Simulation summary

pyrite-type tin(IV) oxide; DFT-HSE06; electron effective mass 0.19 m₀; vs expt.: SnO2 (P42/mnm): electron mass = 0.3 m_e (density-of-states)
C$_{30}$H$_{15}$IN$_{9}$ (No. 1), under 1 GPa pressure; rVV10; maximum local spin moment 0.012 μ_B
Ti2ZrMoSe8 (P2/m); HSEsol; total magnetic moment per atom 0.14 Bohr magnetons per atom
InBAs$_{2}$ (No. 156); DFT-PBEsol; atomic volume 20.2 A^3/atom
tungsten germanide (W$_{3}$Ge$_{4}$) (No. 139); r2SCAN+SOC; ΔH$_{f}$ 0.14 eV atom⁻¹
BaAg$_{2}$GeS$_{3}$Se (No. 4), (100) plane strained biaxially by -3%, remaining dimensions unchanged; DFT-PBEsol; calculated E$_{gap}$ 0.22 eV
Nb4Ni3Rh (Pmmm); DFT (LDA); calculated E$_{gap}$ 0.00 eV
rubidium ruthenium sulfide (RbRuS$_{2}$) (No. 15), under 6 GPa pressure; TM (remark: doubtful: the average over energy may be far from the value at the Fermi level itself, and can even change the other way); average DOS within approximately ±0.2 eV of the Fermi level 0.567 states/eV per atom
C$_{23}$H$_{12}$F$_{3}$NO$_{6}$S$_{4}$ (No. 2), under 2 GPa pressure; OFR2; electron effective mass 4.44 m₀
Ti$_{4}$MoGeSi$_{2}$ (No. 44), (001) biaxial strain, ε = -2.4%; r2SCAN+SOC; average DOS within approximately ±0.2 eV of the Fermi level 0.597 states/eV per atom
iron nickel silicide (Fe$_{3}$NiSi$_{4}$) (No. 146), under 5 GPa pressure; DFT-PBEsol; volume change -2.052 %
CsKLiSb (P21/m), on the lattice of CsRbLiSb; DFT-PBEsol; G$_{VRH}$ 6.11 GPa; modulus of elasticity (Hill average) 15.38 GPa; polycrystalline Poisson's ratio ν (Hill average) 0.259; longitudinal wave velocity of the polycrystalline aggregate 2.447 km/s; shear sound speed (polycrystalline) 1.395 km/s
CsGeN (P4/nmm); DFT-PBEsol; ΔH$_{f}$ 0.16 eV atom⁻¹
AgAlTiSe4 (I-4), on the lattice of AgAlSnSe4; DFT-HSE06; electron effective mass 0.93 m₀
Ga$_{3}$PBi$_{2}$ (No. 123); DFT-r2SCAN; ΔH$_{f}$ 0.26 eV atom⁻¹
tantalum disilicide (No. 12), under uniaxial strain of -2% in the [001] direction; DFT-PBEsol; atomic volume 15.7 A^3/atom; vs expt.: unstrained TaSi2 (P6422): volume = 14.47 Å³/atom (diffraction)
cuprous hexafluoroantimonate (No. 225); DFT-r2SCAN; cell parameter a 8.048 Å; crystal density 3.814 g/cm^3
SnSiO$_{4}$ (No. 149), (0001) plane strained biaxially by +3%, remaining dimensions unchanged; DFT-r2SCAN; E(ε) − E(0) 18.49 meV per atom; mean in-plane normal stress in the tension-positive convention 5.040 GPa
strontium iridium hydride (Sr$_{2}$IrH$_{5}$) (No. 107); mBJ; calculated E$_{gap}$ 1.15 eV
VRu3 (P63/mmc), +5.4% shear strain between [0001] and [11-20]; DFT-r2SCAN; average nearest-neighbor distance ⟨d$_{NN}$⟩ 2.545 Å; shortest Ru–neighbor distance in the first coordination shell 2.533 Å; longest Ru bond length in the first coordination shell 2.760 Å
Ti$_{3}$TeSe (No. 63); OFR2 (remark: doubtful: it includes the strain energy of another functional's geometry); ΔH$_{f}$ -0.79 eV atom⁻¹
strontium telluride (SrTe$_{3}$) (No. 113); SevenNet-0 (machine-learned potential) (remark: doubtful); G$_{VRH}$ 11.11 GPa; modulus of elasticity (Hill average) 29.57 GPa; elastic stiffness constant C$_{11}$ 38.58 GPa; elastic stiffness constant C$_{12}$ 25.10 GPa; elastic stiffness constant C$_{13}$ 21.88 GPa; elastic stiffness constant C$_{33}$ 47.64 GPa
Pd-Cu-In compound Pd$_{2}$CuIn (No. 123), (110) biaxial strain, ε = -1%; DFT-r2SCAN; average DOS within approximately ±0.2 eV of the Fermi level 0.203 states/eV per atom; mean magnitude of the group velocity on the Fermi surface 6.473 10⁵ m/s; E(ε) − E(0) 2.315 meV per atom; mean in-plane normal stress in the tension-positive convention -2.409 GPa
Hf-Cr-Ni compound HfCrNi$_{6}$ (No. 25); PET-OMat-S (machine-learned potential); Debye temperature (elastic) 407.9 K
lanthanum gold silicide (LaAu$_{6}$Si$_{2}$) (No. 123); N12; calculated E$_{gap}$ 0.00 eV
Ir-Co compound Ir$_{2}$Co (No. 12); DFT-PBEsol; average DOS within approximately ±0.4 eV of the Fermi level 1.236 states/eV per atom; DOS spin polarization near E$_{F}$ -3.31 %; maximum local spin moment 1.396 μ_B
Ba4Mg4AlGa3 (I4mm), -1.5% uniaxial strain along [110]; DFT-r2SCAN; E(ε) − E(0) 0.955 meV per atom; applied uniaxial stress (σ > 0 for tension) -0.568 GPa
fluorotribromomethane (No. 62); DFT (LDA) (remark: without LO-TO splitting); highest Γ-point phonon frequency 1034 1/cm
cesium sodium manganese hydride (CsNaMnH$_{6}$) (No. 216); DFT (LDA); electron effective mass 2.55 m₀
InAl$_{7}$As$_{7}$P (No. 8), (100) biaxial strain, ε = -3%; DFT-PBEsol; hole effective mass (harmonic mean over directions) 0.260 m₀; E(ε) − E(0) 21.37 meV per atom; mean in-plane normal stress in the tension-positive convention -5.061 GPa
half-Heusler TiPtGe (No. 216), (110) biaxial strain, ε = -1.2%; B3PW91; calculated E$_{gap}$ 1.98 eV
Mo$_{2}$Re$_{2}$S$_{7}$Te (No. 6); DFT (LDA); atomic volume 17.5 A^3/atom